First-principles data

PBEsol with spin–orbit coupling run on hexagonal osmium diboride (P6₃/mmc) finished: room-temperature resistivity = 48.0 uOhm cm; vs lab value: OsB2 (orthorhombic, Pmmn): resistivity = 36 μΩ cm (ceramic, 300 K, four-probe ac resistivity)
r2SCAN run on tetragonal Pt₅AgSi (P4/mmm) finished: room-temperature resistivity = 13.0 uOhm cm
PBEsol run on monoclinic Mn₃Ga₂Al₂ (C2/m) finished: room-temperature resistivity = 57.0 uOhm cm
r2SCAN run on orthorhombic Y₂RuIrIn (Imm2) finished: room-temperature resistivity = 43.0 uOhm cm
PBEsol with spin–orbit coupling run on orthorhombic Ag₃Sn (Imm2) finished: room-temperature resistivity = 7.8 uOhm cm; vs lab value: Ag3Sn (Cu3Ti type (oP8), Pmmn): resistivity = 12.5 μΩ cm
r2SCAN run on orthorhombic CaNiIn₄ (Cmcm) finished: room-temperature resistivity = 14.0 uOhm cm
r2SCAN run on tetragonal YTiPt₆ (P4/mmm) finished: room-temperature resistivity = 17.0 uOhm cm
PBEsol run on tetragonal VFe₂Ni (P4/mmm) finished: room-temperature resistivity = 18.0 uOhm cm
PBEsol run on orthorhombic Co₅Al (Cmmm) finished: room-temperature resistivity = 10.0 uOhm cm
r2SCAN run on tetragonal ZrIn₂ (I4₁/amd) finished: room-temperature resistivity = 24.0 uOhm cm
r2SCAN run on CrB-type ThCo finished: room-temperature resistivity = 18.0 uOhm cm
r2SCAN run on Sc2O (I41/amd) finished: room-temperature resistivity = 53.0 uOhm cm
PBEsol run on L10 MnPd finished: room-temperature resistivity = 12.0 uOhm cm
PBEsol with spin–orbit coupling run on pyrite-type copper ditelluride finished: room-temperature resistivity = 64.0 uOhm cm
PBEsol with spin–orbit coupling run on tetragonal Mg₂AgAu₄Zn (P4/mmm) finished: room-temperature resistivity = 7.2 uOhm cm
PBEsol with spin–orbit coupling run on rhombohedral Hf₂ZrC₂ (R3̄m) finished: room-temperature resistivity = 21.0 uOhm cm
r2SCAN run on HoGa3 (Pm-3m) finished: room-temperature resistivity = 15.0 uOhm cm
r2SCAN run on ThSi2-type barium digermanide (I4₁/amd) finished: room-temperature resistivity = 110.0 uOhm cm
PBEsol with spin–orbit coupling run on hexagonal Y₃Rh₂PdSn₃ (P6̄2m) finished: room-temperature resistivity = 31.0 uOhm cm
r2SCAN run on La3S4 (I-43d) finished: room-temperature resistivity = 360.0 uOhm cm; vs lab value: resistivity = 350 μΩ cm (cubic, 300 K)
r2SCAN run on tetragonal SmIr₂Ge₂ (P4/nmm) finished: room-temperature resistivity = 49.0 uOhm cm
r2SCAN run on rhombohedral Zr₃C (R3̄m) finished: room-temperature resistivity = 58.0 uOhm cm
r2SCAN run on monoclinic NdRuSi₂ (P2₁/m) finished: room-temperature resistivity = 35.0 uOhm cm
PBEsol with spin–orbit coupling run on MoSi2-type Hf2Cu (I4/mmm) finished: room-temperature resistivity = 29.0 uOhm cm